Calculated properties

* NaLiTe in P-62m, Bi substituting for Te (next to 6 Li and 3 Na), 1 in 9: DD-RSH-CAM calculated widest gap near the Fermi level 1.825 eV, net spin moment of the cell 1 μB, largest spin moment on one atom 0.321 μB
* AgCa2F8La in I4/mmm: ωB97X calculated widest gap near the Fermi level 10.41 eV, calculated gap between filled and empty levels 10.41 eV
* cinnabar (mercury(II) sulfide), substitutional Te impurity at the Hg site (Te_Hg), 1-in-12 replacement: r²SCAN0 calculated widest gap near the Fermi level 2.253 eV, calculated gap between filled and empty levels 2.253 eV [experiment: undoped HgS (red HgS, P3121): band gap = 2.1 eV]
* CsF7HI in P-1, substitutional K impurity at the Cs site (K_Cs), 1-in-4 replacement: HSE06 calculated widest gap near the Fermi level 6.660 eV, calculated gap between filled and empty levels 6.660 eV
* CF2Sc2 in P-3m1: PBEsol calculated widest gap near the Fermi level 0.925 eV, calculated gap between filled and empty levels 0.925 eV
* Cl6SnZr in R-3, substitutional Cu impurity at the Sn site (Cu_Sn), 1-in-4 replacement: MN15 (remark: doubtful: the cells may differ in a second way, such as a distortion that only some of them made, so their differences needn't come from the stated change) calculated widest gap near the Fermi level 3.577 eV, calculated gap between filled and empty levels 3.577 eV
* Ba2GaLiS4 in P2_1/m, substitutional O impurity at the S site (O_S) (site 1 of 3), 1-in-16 replacement: r2SCAN calculated widest gap near the Fermi level 2.666 eV, calculated gap between filled and empty levels 2.666 eV [experiment: undoped Ba2GaLiS4 (P21/m): band gap = 3.54 eV (diffuse reflectance)]
* Cs2Au2SnS4 in C2/c, Bi substituting for Sn, 1 in 4: r²SCAN+rVV10 calculated widest gap near the Fermi level 1.346 eV, calculated gap between filled and empty levels 0.235 eV
* Rb5Co2O4 in P-1, Fe substituting for Co (3-fold site), 1 in 8: HSE06 (remark: doubtful) calculated widest gap near the Fermi level 2.287 eV
* cinnabar-type mercury(II) selenide in P3_221, substitutional Si impurity at the Se site (Si_Se), Si doping level: 3.7%: HISS (remark: doubtful) calculated widest gap near the Fermi level 0.739 eV, calculated gap between filled and empty levels 0.739 eV [experiment: undoped HgSe (F-43m): band gap = 0.0 eV (zero-gap material)]
* O6PbSc2Zr in R3, substitutional Fe impurity at the Sc site (Fe_Sc) (site 2 of 2), 1-in-8 replacement: HSE06 calculated widest gap near the Fermi level 2.884 eV, calculated gap between filled and empty levels 2.884 eV, net spin moment of the cell 5 μB, largest spin moment on one atom 4.210 μB
* TeO3 (tellurium(VI) oxide), substitutional Cl impurity at the O site (Cl_O) in a sheet, 1-in-24 replacement: HSE06 (remark: doubtful: the moment doesn't fit the electron count, so bands are partly filled on this k-mesh) calculated widest gap near the Fermi level 3.478 eV, calculated gap between filled and empty levels 0.000 eV, net spin moment of the cell 0.501 μB, largest spin moment on one atom 0.070 μB
* CdCu2GeSe3Te in Cm, substitutional Bi impurity at the Te site (Bi_Te), 1-in-4 replacement: HISS calculated widest gap near the Fermi level 0.629 eV, calculated gap between filled and empty levels 0.629 eV, net spin moment of the cell 1 μB, largest spin moment on one atom 0.243 μB
* CuMoO4-III in P-1: r²SCAN0 (remark: not the ground state) calculated widest gap near the Fermi level 4.049 eV, calculated gap between filled and empty levels 4.049 eV, largest spin moment on one atom 0.811 μB
* Al2AsGa2Sb3 in C2, substitutional Te impurity at the As site (Te_As), 1-in-4 replacement: r2SCAN calculated widest gap near the Fermi level 0.948 eV, calculated gap between filled and empty levels 0.000 eV
* AsB5P3Sb in R3m, substitutional Ge impurity at the P site (Ge_P) (site 3 of 3), 1-in-12 replacement: r2SCAN calculated widest gap near the Fermi level 0.647 eV, calculated gap between filled and empty levels 0.000 eV